{"formula": "Na3AmBr6", "sg": "R3", "xc": "r2SCAN+rVV10", "effective mass of conduction electrons within the a–b plane [m_0]": 40}
{"formula": "C10H16O5", "sg": "P21", "xc": "r2SCAN+rVV10", "energy separation ΔE to the next valence band [eV]": 0.00}
{"formula": "TeO2", "sg": "Fdd2", "xc": "r2SCAN shifted to the HSE06 gap", "zero-frequency electronic refractive index": 2.08, "high-frequency dielectric constant ε_∞": 4.33, "index of refraction n for 589 nm light": 2.14, "optical anisotropy Δn in the long-wavelength limit": 0.314, "Δn(589 nm)": 0.348, "Abbe coefficient": 25, "lab value": "TeO2 (alpha, tetragonal paratellurite, P41212): electronic permittivity = 5.38 (single crystal, along c, 300 K, FT-IR reflectance); TeO2 (phase not stated): refractive index = 2.26 (single crystal, at 630 nm, anomalous Bragg diffraction geometry); TeO2 (tellurite, Pbca): size of the birefringence = 0.35 (single crystal, at 671 nm)"}
{"formula": "WMo8", "sg": "I4/mmm", "xc": "r²SCAN", "bulk modulus K [GPa]": 279}